Computed values

Formula & Symmetry & System & Functional & Result & experiment \\
\hline
hexagonal Co2NiSn3 & #191 & - & DFT-r2SCAN & net spin moment 0.00 μB per atom & - \\
(001) tetragonal Ta3Se2 surface & #139 & - & r²SCAN+rVV10 & vacuum work function 3.78 eV & - \\
CuCrO2 & R-3m & - & DFT-HSE06 & calculated minimum direct energy gap 3.51 eV & smallest direct gap = 3.24 eV (powder, 295 K, diffuse reflectance) \\
orthorhombic MgCoAlO4 & #74 & - & DFT-r2SCAN & atomic volume 9.4 Å³ per atom & - \\
BaScON & P4/nmm & - & r²SCAN+rVV10 & net spin moment 0.00 μB per atom & - \\
(11-1) monoclinic Mg2Cd2Te3Se surface & #5 & - & r²SCAN+rVV10 & surface energy γ 0.44 J m⁻² & - \\
monoclinic CuAuBi3 & #11 & - & r²SCAN+rVV10 & net spin moment 0.00 μB per atom & - \\
tetragonal ZnAs2O4 & #135 & - & r²SCAN+rVV10 & net spin moment 0.00 μB per atom & - \\
Y7N3Te6 & P-31m & - & r²SCAN+rVV10 & G 27 GPa; modulus of elasticity in tension 70 GPa & - \\
CsRbTaVN4 & I-4 & - & DFT-HSE06 & calculated minimum direct energy gap 2.24 eV; bandgap calculated with spin–orbit coupling (SOC) 2.14 eV & - \\
orthorhombic Co2Cr3O12 & #60 & - & DFT-r2SCAN & formation energy per atom -1.57 eV atom⁻¹ & - \\
rhombohedral LiMnScWO6 & #146 & - & DFT-HSE06 & calculated band-gap energy 3.48 eV & - \\
cubic Ca3Co2Ge3O12 & #230 & - & r²SCAN+U & formation energy per atom -2.27 eV atom⁻¹ & - \\
Rb4(SO4)Te & Pmc21 & - & DFT-HSE06 & formation energy per atom -1.67 eV atom⁻¹ & - \\
(10-1) monoclinic HfZr2C2 surface & #15 & - & DFT-r2SCAN & surface energy γ 1.81 J m⁻² & - \\
Pb2PoO6 & P-31m & (10-11) surface & DFT-r2SCAN & surface energy γ 0.59 J m⁻² & - \\
orthorhombic LiMgGaO3 & #36 & - & G₀W₀@r²SCAN & calculated G0W0 band gap 5.75 eV & - \\
orthorhombic SrLu2O4 & #62 & site: Sr & r²SCAN+U ΔSCF, scaled to measurement & estimated energy of the first Ce³⁺ 4f–5d absorption band 2.98 eV & - \\
(100) monoclinic MoNiP6 surface & #12 & - & DFT-r2SCAN & surface energy γ 0.66 J m⁻² & - \\
Al2VO5 & Cmcm & - & DFT-HSE06 & calculated band-gap energy 2.68 eV & - \\
monoclinic ScOF & P21/c & (111) surface & DFT-r2SCAN & surface energy γ 0.95 J m⁻² & - \\
monoclinic Ca4Ga4Al2O12(O2) & #5 & - & DFT-HSE06 & calculated band-gap energy 4.49 eV & - \\
cubic BaPd3S & #221 & - & DFT-HSE06 & calculated band-gap energy 0.23 eV & - \\
(0001) rhombohedral LaYO3 surface & #148 & - & DFT-r2SCAN & surface energy γ 0.87 J m⁻² & - \\
orthorhombic TaIr2 & #65 & - & DFT-r2SCAN & G 150 GPa; modulus of elasticity in tension 390 GPa & - \\
1T-TaSe2 & - & - & DFT-r2SCAN & bulk modulus 31 GPa & TaSe2 (phase not stated): bulk modulus = 44 GPa \\
trigonal Zr2C & #164 & - & r²SCAN+rVV10 & maximum local magnetic moment 0.08 μB; magnetic polarization J 0.00 T; magnitude of the spin polarization at the Fermi level 0.00 %; energy gain of the FM state over the most stable alternative spin configuration -13 meV per magnetic atom & - \\
trigonal GeSi4Br2 & #164 & - & r²SCAN+D4 & net spin moment 0.00 μB per atom & - \\
tetragonal PbO & #132 & - & r²SCAN+rVV10 & calculated density 9.80 g/cm³; E_compound − E_competing phases 116 meV per atom; crystal binding energy relative to isolated atoms 4.13 eV atom⁻¹ & PbO (litharge (tetragonal), P4/nmm): density = 9.35 g/cm³; PbO (phase not stated): cohesive energy = 662 kJ/mol (heats of formation) \\
CoVO4 & Cmcm & - & r²SCAN+U & calculated density 4.52 g/cm³; E_compound − E_competing phases 38 meV per atom & - \\
tetragonal Li3Cu4Te4 & #99 & - & DFT-r2SCAN & net spin moment 0.00 μB per atom & - \\
LaNi2Rh3 & P6/mmm & (30-31) surface, no spin & DFT-r2SCAN & surface energy γ 1.98 J m⁻² & - \\